Computed values

With HISS, we obtain for Rb5AgO2Te [P4/mmm] a lowest optical phonon at the zone centre (negative if imaginary) of 45.91 cm⁻¹.
With DFT-PBEsol, we obtain for Pd4ZrHf [F-43m] (remark: without LO-TO splitting) a highest zone-center phonon of 328 cm-1.
With hybrid DFT (HSE06), we obtain for InTiHf3 [Imm2] (+1% uniaxial deformation along [100]) a volume of 21.4 Å³/atom.
Calculations on Ga5P3As2 [Cm] (3 GPa) with optB88-vdW yield a calculated band gap of 1.35 eV. Measurements on GaAs0.4P0.6 (alloy, F-43m) at ambient pressure find a band gap of 2.1 eV (300 K).
With hybrid DFT (HSE06), we obtain for BaScLiSSe2 [Cmcm] (+1% biaxial strain in the (100) plane) a calculated band gap of 2.12 eV.
Calculations on scheelite-type calcium molybdenum oxide with r2SCAN50 yield a calculated smallest direct gap of 8.160 eV. Experimentally, it has a band gap of 3.79 eV (tetragonal scheelite, powder, UV-vis diffuse reflectance).
With DFT-PBEsol, we obtain for BeCs4As2 [R-3m] (lattice parameters set to Cs4BeP2 values) (remark: without LO-TO splitting) a highest zone-center phonon of 801 cm-1.
With DFT (LDA), we obtain for YNiBi [P63/mmc] an elastic constant C44 of 47.41 GPa, a Poisson's ratio (Hill average) of 0.376, a longitudinal speed of sound in a polycrystal of 3.751 km/s, a transverse speed of sound in a polycrystal of 1.672 km/s and an elastic Debye temperature of 203.7 K.
With RPA@r2SCAN, we obtain for ZnIrTiMg [F-43m] a formation energy of -0.44 eV/atom.
Calculations on CsAgSe [P63/mmc] with N12-SX yield a calculated band gap of 1.13 eV.
Calculations on Pt2Au3 [R-3m] (-2% biaxial strain in the (0001) plane) with hybrid DFT (HSE06) yield a calculated band gap of 0.00 eV.
With DFT (r2SCAN), we obtain for Pt4RuIrSc6 [C2/m] a formation energy of -1.18 eV/atom.
Calculations on tetra-auricupride (CuAu) with HSEsol (remark: without LO-TO splitting) yield a highest zone-center phonon of 200 cm-1.
Calculations on Zn8SeTe7 [P-42m] with DFT-PBEsol yield an elastic constant C13 of 41.27 GPa, an elastic constant C33 of 72.83 GPa, an elastic constant C44 of 32.95 GPa, a Poisson's ratio (Hill average) of 0.295, a longitudinal speed of sound in a polycrystal of 3.850 km/s and a transverse speed of sound in a polycrystal of 2.075 km/s.
With DFT (LDA), we obtain for RhMoTaTi [F-43m] a formation energy of -0.47 eV/atom.
With PBEsol+DMFT, we obtain for In2SnTi5O2 [I4/mmm] a calculated band gap of 0.00 eV.